DFT results

compound; space group; case; method; volume per atom [Å³ per atom]; measured
AlB2Sb3; P-3m1; -; r2SCAN+D3(BJ); 21; -
Mg3Ag13; P4mm; -1% biaxial strain in the (001) plane; EAM (force field); 18; -
rhombohedral SnZn2GeO6; R3; -; SevenNet-l3i5+D3(BJ) (machine-learned potential); 11; -
trigonal ordered CdS0.5Te0.5; P3m1; -; PBEsol; 29; -
orthorhombic ordered Sc0.5In0.5N; Pmn21; -; r2SCAN+D3(BJ); 15; -
Pb2SnTiS6; Amm2; at 1 GPa; PBEsol; 26; -
beta-Si3N4; P63/m; at 8 GPa; PET-MAD-S 1.6 (machine-learned potential); 10; Si3N4 (P63/m) at ambient pressure: volume 10.39 Å³/atom (150 K, diffraction)
orthorhombic RuCoHfSi2; Cmme; -; PET-OMat-S (machine-learned potential); 14; -
tetragonal Cu2TaYSi4; P4mm; +2.4% biaxial strain in the (110) plane; PBEsol; 16; -
trigonal NiCoFe; P3m1; -1% uniaxial strain along [0001]; MEAM (force field); 11; -
trigonal SrGeCO; P3m1; -; PBE+D3(BJ); 16; -
monoclinic VNbRu2N4; Cm; +2.4% biaxial strain in the (001) plane; PBE; 10; -
hexagonal Ni2InSb; P-6m2; -; vdW-DF-cx; 17; -
delta-HfN; -; -; PBE; 12; volume 11.53 Å³/atom (diffraction)
orthorhombic Ni5Pt; Cmmm; +2% uniaxial strain along [001]; MEAM (force field); 12; -
rhombohedral ordered Mg0.5Zn0.5O; R-3m; -; r²SCAN; 10; -
orthorhombic SnPbSSe; Pmm2; -1.5% biaxial strain in the (001) plane; LDA; 25; -
cubic Ba2SbTaO6; Fm-3m; -; LDA; 15; -
C15 V2Zr; Fd-3m; -; RPBE; 17; volume 17.15 Å³/atom (diffraction)
trigonal MoW2SnS8; P3m1; -; r2SCAN+D3(BJ); 19; -
trigonal AlGa2P3; P3m1; -1.2% biaxial strain in the (0001) plane; MACE-MPA-0+D3(BJ) (machine-learned potential); 20; -
Hf2Ir3Pt3B2; P4mm; -; MACE-MPA-0 (machine-learned potential); 15; -
antifluorite SnMg2; Fm-3m; at 6 GPa; r²SCAN; 23; SnMg2 (Fm-3m) at ambient pressure: volume 25.73 Å³/atom (diffraction)
Nowotny–Juza ZnLiN; -; -; CHGNet 0.3.0 (machine-learned potential); 10; volume 9.67 Å³/atom (diffraction)